First-principles data

Q: What does r2SCAN+D3(BJ) give for WReS4 (P-3m1)?
A: The DOS near EF (about ±0.4 eV) is 0.478 states/eV per atom.

Q: What does BLYP give for fcc Pt?
A: The cell volume per atom is 16.6 Å3/atom.
Measurements on it find a volume of 15.08 Å³/atom (diffraction).

Q: What does HSE06 hybrid DFT give for orthorhombic BiSe₄V (No. 52)?
A: The net spin moment is 0.06 μB per atom.

Q: What does PET-OMat-S (machine-learned potential) give for hexagonal CCoN₂ (No. 194)?
A: The VRH shear modulus G is 56.72 GPa, the VRH Young's modulus is 151.7 GPa, the elastic modulus C11 is 202.4 GPa, the elastic modulus C12 is 80.02 GPa, the elastic modulus C13 is 128.8 GPa and the elastic modulus C33 is 458.0 GPa.